Computed values

LaPt3Ga2 (P6/mmm) / PBEsol / D(E) averaged from about 0.4 eV below to about 0.4 eV above E_F: 0.389 states/eV per atom
GeBiSbSe₄ (R3m), 2D sheet, 1-layer-thick film / rSCAN (remark: doubtful) / electron affinity (EA): 5.74 eV
Cs₂IrCl₆ (dicesium hexachloroiridate) (Fm3̄m), (111) surface, 17.5 Å slab / PBEsol / D(E) averaged from about 0.2 eV below to about 0.2 eV above E_F: 0.760 states/eV per atom / spin polarization near E_F: -84.90 % / largest on-site spin moment: 0.602 μ_B
Ba₂CaNBi (P4/mmm) / LDA / cell volume per atom: 29.0 Å^3/atom
ordered InSe₀.₅S₀.₅ (P2₁/m), 2D sheet, 1-layer-thick film / PBE+D3(BJ) / average nearest-neighbor distance ⟨d_NN⟩: 2.601 Å / out-of-plane distance between the outermost atoms: 3.445 Å / lattice constant a: 3.966 Å / lattice parameter b: 11.03 Å
hexagonal La2O3 (P-3m1), (11-20) surface, 5.9 Å film / MACE-MPA-0 (machine-learned potential) / surface energy per unit area: 1.08 J/m^2
K₂NaGaAs₂ (C2/c), point defect Pb_Ga, 1/4 substitution / mBJ / largest on-site spin moment: 0.101 μ_B
L10 AuCu (P4/mmm) / PBEsol (remark: doubtful) / lattice constant a: 2.824 Å [expt.: a = 2.8, c = 3.67 Å (diffraction)]